crystal  symmetry  system  theory  remark  result  expt.
face-centered cubic palladium  -  -  r2SCAN meta-GGA  -  N(E) within ~0.2 eV of E_F 2.146 states/eV per atom; Fermi velocity averaged over the Fermi surface 2.937 10⁵ m/s; free-carrier plasma energy averaged over all directions 7.304 eV; directionally averaged resistivity–mean free path product 4.455 10⁻¹⁶ Ω m²  plasma energy = 5.46 eV (Drude fit by eye to infrared optical constants)
triclinic Ag2 Bi1 Br2 I4 Tl1  P1  -  r2SCAN meta-GGA  -  lowest zone-center optical phonon frequency (negative if imaginary) 21.19 cm-1; average ε_∞ 5.142; directionally averaged long-wavelength refractive index 2.268  -
GaAl2Te3  C2/m  -  PET-OMAD-S+D3(BJ) (machine-learned potential)  -  atomic volume 28.0 Å^3/atom  -
trigonal Al1 As4 Ga2 In1  P3m1  -  HSE06 hybrid DFT  -  atomic volume 24.3 Å^3/atom  -
tetragonal Mg2 Se1 Te1  P4/mmm  -  r2SCAN meta-GGA  -  crystal density 4.516 g cm⁻³; average nearest-neighbor distance 2.856 Å; mean Se–neighbor distance (6 nearest neighbors) 2.863 Å; mean Te–neighbor distance (6 nearest neighbors) 2.863 Å  -
monoclinic Hg1 Mg1 Se3 Zn1  Cm  -  DFT (PBEsol)  -  electron effective mass 0.08 m₀  -
tetragonal Ge1 Te3  P4/mmm  -  HSE06 hybrid DFT  without LO-TO splitting  top zone-centre optical mode 163 cm-1  -
CaMg5N2Bi2  I4/mmm  -  PET-OMAD-S (machine-learned potential)  -  Debye temperature from elastic wave velocities 385.4 K  -
monoclinic Cl4 Ga1 Se1 Ta1  C2  -3% uniaxial strain along [100], other dimensions held  r²SCAN+rVV10  -  lowest zone-center optical phonon frequency (negative if imaginary) -25.07 cm-1  -
tetragonal Au4 K1 P2 Rb1  I-4  -  DFT (PBEsol)  -  computed minimum vertical band gap 0.607 eV  -
Li2TlBiO4  I-42m  -  HSE06 hybrid DFT  -  electron effective mass 0.79 m₀  -
Zr2PtPd  Cmmm  -  DFT (PBEsol)  -  E_f -0.78 eV atom⁻¹  -
AgZnInSe3  Cm  -  r2SCAN meta-GGA  -  E_f -0.62 eV atom⁻¹  -
rhombohedral Cd2 Mg1 O6 W1  R3  at 10 GPa  r²SCAN+D3(BJ)-ATM  -  average ε_∞ 4.951; directionally averaged long-wavelength refractive index 2.225; n_e − n_o -0.038  -
monoclinic C1 N2 Ta1 W2  Cm  -  optB86b-vdW  doubtful: it includes the strain energy of another functional's geometry  E_f -0.67 eV atom⁻¹  -
rhombohedral Al2 As7 Ga2 In3  R3m  on the lattice of In3Ga2Al2P7  PBE0  -  computed band-gap energy 1.97 eV  -
monoclinic Br6 P1 Rb1  C2/m  +1.5% biaxial strain in the (001) plane  HSE06 hybrid DFT  -  lowest zone-center optical phonon frequency (negative if imaginary) 22.45 cm-1  -
BaAgGa  P4/nmm  -  PET-OMat-S (machine-learned potential)  -  G_Hill 8.06 GPa; Hill-averaged Young's modulus 21.60 GPa; single-crystal elastic constant C11 48.72 GPa; single-crystal elastic constant C12 13.08 GPa; single-crystal elastic constant C13 20.11 GPa; single-crystal elastic constant C33 20.33 GPa  -
CdHg3Se4  P-43m  -  Stillinger-Weber (force field)  -  E_mix (ref. CdSe and HgSe, both F-43m) 0.059 meV per atom  -
orthorhombic Al1 Hf2 Si2  Immm  -0.8% biaxial strain in the (010) plane  DFT (PBEsol)  -  N(E) within ~0.2 eV of E_F 0.394 states/eV per atom; strain energy 1.806 meV per atom; ⟨σ_∥⟩ (tension positive) -2.153 GPa  -
InAuSb2  P3m1  -  DFT (PBEsol)  without LO-TO splitting  top zone-centre optical mode 172 cm-1  -
rhombohedral Al2 Ba1 O6 Ti1  R-3  -  HSE06 hybrid DFT  doubtful  hole effective mass m_h* harmonically averaged over directions 1.939 m₀  -
Cs2P2SO5  Imm2  -  r2SCAN meta-GGA  -  lowest zone-center optical phonon frequency (negative if imaginary) -37.15 cm-1; average ε_∞ 2.316; directionally averaged long-wavelength refractive index 1.522  -
monoclinic C1 N2 V1 W2  C2  -  r2SCAN meta-GGA  -  smallest first-neighbour distance of carbon 2.138 Å; longest C bond length in the first coordination shell 2.169 Å  -
rhombohedral S1 Se1 Y2  R3m  -  rMS-RPBEl  -  N(E) within ~0.4 eV of E_F 0.238 states/eV per atom  -
In2GaBSb3P  Pmm2  -  r2SCAN meta-GGA  -  N(E) within ~0.4 eV of E_F 0.047 states/eV per atom; highest Γ-point phonon frequency of the simulation cell 516.9 cm-1; E_mix (ref. In2GaBSb4 and In2GaBP4, both Pmm2) 10.76 meV per atom  -
tetragonal Ag1 Au1 Pt1 Ti1  I-4m2  -  HSE06 hybrid DFT  -  N(E) within ~0.2 eV of E_F 0.323 states/eV per atom; Fermi velocity averaged over the Fermi surface 3.100 10⁵ m/s  -
orthorhombic Mo2 Si3 Ti1  Amm2  +0.75% uniaxial strain along [010]  r2SCAN meta-GGA  -  atomic volume 14.3 Å^3/atom  -
rhombohedral Cu1 In4 P4 Se1  R3m  -  rMS-RPBEl  -  N(E) within ~0.2 eV of E_F 0.327 states/eV per atom  -
orthorhombic P1 Ta1 Ti1  Pmmn  -  HSE03  -  computed band-gap energy 0.00 eV  -
trigonal Al3 As1 P2  P3m1  -0.75% uniaxial strain along [1-100]  r²SCANh  -  computed band-gap energy 2.09 eV  -
cubic trilithium arsenide (Li3As)  Pm-3n  -  vdW-DF3-opt1  -  atomic volume 14.3 Å^3/atom  Li3As (P63/mmc): volume = 16.27 Å³/atom (diffraction)